Simulation summary

We ran SevenNet-0 (machine-learned potential) on In₂Co₂Ge in P-3m1 (remark: without LO-TO splitting) and found that its maximum zone-center phonon frequency (no LO-TO splitting) is 174 cm-1.
When CdAl2S4 (I-4) is measured, the highest zone-centre phonon is 446.9 cm⁻¹ (single crystal, Raman scattering at room temperature). When CdAl2S4 in P-42m is calculated with DFT-PBEsol (remark: without LO-TO splitting), the maximum zone-center phonon frequency (no LO-TO splitting) is 470 cm-1.